r²SCAN+rVV10 predicts that SiS2 [P21/c] has an average volume per atom of 22.9 Å³/atom. In the lab, SiS2 (I-42d) shows a volume of 21.34 Å³/atom (diffraction).

r²SCAN+rVV10 gives orthorhombic LaGaO₃ a crystallographic density D_x of 7.28 g/cm3, a decomposition energy (negative if stable) of -45 meV atom⁻¹ and a cohesive energy (E_coh) of 6.21 eV atom⁻¹. As measured, it has a density of 7.208 g/cm³ (perovskite, from unit-cell volume).

a hybrid's calculation of manganese's light (HSE06 ΔSCF on r²SCAN+U's structure, scaled to measurement) gives monoclinic Ca₃In₂Cl₈ [C2/m, monoclinic] an emission energy E_em of Mn²⁺ of 1.954 eV.

r²SCAN predicts that a dilute Ca solute in Nb5B6 [Cmmm] has an enthalpy of solution of Ca of 1.15 eV, a dissolution energy of calcium at saturation of 1.15 eV and a change in supercell volume due to one Ca atom of 5.0 Å^3.